Simulation summary

According to r²SCAN, tetragonal FeO6ReSr2 [No. 87] has a formation energy per atom of -2.4 eV/atom.
At the r²SCAN level, a random solid solution of Ag1.125Cu1.875PS4 [No. 31] shows a formation energy per atom of -0.3 eV/atom.
At the r2SCAN+U level, rhombohedral BaNi4O8 [No. 166] shows a formation energy per atom of -1.2 eV/atom.
At the r²SCAN level, orthorhombic FeLa3O7 [No. 63] shows a formation energy per atom of -3.0 eV/atom.
According to r²SCAN, a random solid solution of ScxY1−xN (x = 0.246) [No. 225] has a formation energy per atom of -2.0 eV/atom.
At the r²SCAN level, Cu17In2 [R-3m] shows a formation energy per atom of 0.1 eV/atom.
At the r2SCAN+rVV10 level, a random solid solution of CdxV1−xS (x = 0.625) [No. 186] shows a formation energy per atom of -0.8 eV/atom.
According to r²SCAN, a random solid solution of La3Nb0.7Sb0.3O7 [No. 63] (remark: The cell didn't keep the structure that is given, since the atoms of one kind of site moved 0.17 Å together, so its values are those of a distorted form) has a formation energy per atom of -3.5 eV/atom.
According to r²SCAN, monoclinic Ag2In2S5Zn [No. 8] has a formation energy per atom of -0.6 eV/atom.
According to r²SCAN, sillenite Bi12O20Ti has a formation energy per atom of -1.5 eV/atom.
According to r2SCAN+rVV10, rhombohedral ordered SnSe1.5S0.5 [No. 166] has a formation energy per atom of -0.5 eV/atom.
At the r2SCAN+rVV10 level, monoclinic In2MoO10Te2 [No. 14] shows a formation energy per atom of -1.7 eV/atom.
According to r2SCAN+rVV10, rhombohedral Ba2IrRh [No. 160] has a formation energy per atom of -0.2 eV/atom.
At the r²SCAN level, tetragonal Cr3P [No. 82] shows a formation energy per atom of -0.3 eV/atom. In the lab, Cr3P (I-4) shows a formation enthalpy of -184.2 kJ/mol (powder, 298.15 K, Knudsen effusion and DSC).
At the r²SCAN level, orthorhombic S3Sc4 [No. 65] shows a formation energy per atom of -1.8 eV/atom.
At the r2SCAN+U level, monoclinic O7Ti2V2 [No. 12] shows a formation energy per atom of -2.9 eV/atom.
At the r2SCAN+rVV10 level, a random alloy of ZnSnSb0.5P1.5 [I-42d] shows a formation energy per atom of -0.2 eV/atom.
At the r²SCAN level, a random solid solution of ScxY1−xSi (x = 0.5) [No. 63] shows a formation energy per atom of -0.9 eV/atom.
According to r²SCAN, a random alloy of LaRu1.5Pt0.5 [Fd-3m] has a formation energy per atom of -0.4 eV/atom.
At the r2SCAN+rVV10 level, tetragonal PbSe2 [No. 140] shows a formation energy per atom of -0.4 eV/atom.
At the r²SCAN level, a random solid solution of GdxY1−xNbO4 (x = 0.625) [No. 15] shows a formation energy per atom of -3.4 eV/atom.
According to r2SCAN+U+rVV10, monoclinic Cl4CuMn [No. 10] has a formation energy per atom of -1.1 eV/atom.
According to r²SCAN, a random alloy of Zn0.75Mg0.25Al2O4 [Fd-3m] has a formation energy per atom of -3.0 eV/atom.
At the r²SCAN level, a random solid solution of GdxY1−xTaO4 (x = 0.375) [No. 15] shows a formation energy per atom of -3.5 eV/atom.
At the r2SCAN+U level, orthorhombic Fe3O4 [No. 74] shows a formation energy per atom of -1.6 eV/atom. Experiment gives Fe3O4 (magnetite, Fd-3m) a formation enthalpy of -1118.4 kJ/mol (298.15 K).
According to r2SCAN+rVV10, a random solid solution of As2Te1.5Se1.5 [No. 12] has a formation energy per atom of -0.1 eV/atom.
At the r2SCAN+rVV10 level, orthorhombic Bi2Se3 [Pnma] shows a formation energy per atom of -0.4 eV/atom. Experimentally, Bi2Se3 (R-3m) has a formation enthalpy of -33.45 kcal/mol (298 K, thermochemical measurement).
According to r2SCAN+rVV10, a random solid solution of Bi4Te2.25Se0.75 [No. 166] has a formation energy per atom of -0.2 eV/atom.
At the r2SCAN+rVV10 level, monoclinic SeTa2Te2 [No. 12] shows a formation energy per atom of -0.6 eV/atom.
According to r²SCAN, a random solid solution of Ti2Al0.5Ga0.5C [No. 194] has a formation energy per atom of -0.8 eV/atom.
According to r²SCAN, a random solid solution of Nb2Al0.75Ga0.25C [No. 194] has a formation energy per atom of -0.6 eV/atom.
At the r²SCAN level, Sc2Zn5In [Amm2] shows a formation energy per atom of -0.3 eV/atom.